How well do first-principles methods describe LaFeGe3 (I4mm)?

### Lattice constant a
| source | value | notes |
|---|---|---|
| r2SCAN | 4.34 Å | calculated |
| PBEsol | 4.303 Å | calculated |
| lab | 4.366 Å | 295 K, diffraction |
| lab | 4.368 Å | powder X-ray diffraction |

### Debye temperature
| source | value | notes |
|---|---|---|
| r2SCAN | 332 K | calculated |
| lab | 298 K | polycrystal, calorimetric, adiabatic heat-pulse calorimetry |

### Volume
| source | value | notes |
|---|---|---|
| rev-vdW-DF2 | 19.5 Å³/atom | calculated |
| PBE | 19.09 Å³/atom | calculated |
| SevenNet-0 (machine-learned potential) | 19.13 Å³/atom | calculated |
| PET-OMat-S (machine-learned potential) | 19.14 Å³/atom | calculated |
| optB88-vdW | 19.4 Å³/atom | calculated |
| HSE06 | 18.51 Å³/atom | calculated |
| PBEsol | 18.28 Å³/atom | calculated |
| MS0 | 18.25 Å³/atom | calculated |
| mBEEF | 18.22 Å³/atom | calculated |
| LDA | 17.82 Å³/atom | calculated |
| r2SCAN | 19.23 Å³/atom | calculated |
| PET-OMAD-S (machine-learned potential) | 18.23 Å³/atom | calculated |
| r2SCAN+SOC | 18.77 Å³/atom | calculated |
| r2SCAN+rVV10 | 18.56 Å³/atom | calculated |
| lab | 19.01 Å³/atom | 295 K, diffraction |

### Lattice constant c
| source | value | notes |
|---|---|---|
| PBEsol | 9.876 Å | calculated |
| r2SCAN | 9.964 Å | calculated |
| lab | 9.979 Å | single crystal, 300 K, single-crystal X-ray diffraction |
| lab | 9.973 Å | 295 K, diffraction |
| lab | 9.985 Å | powder X-ray diffraction |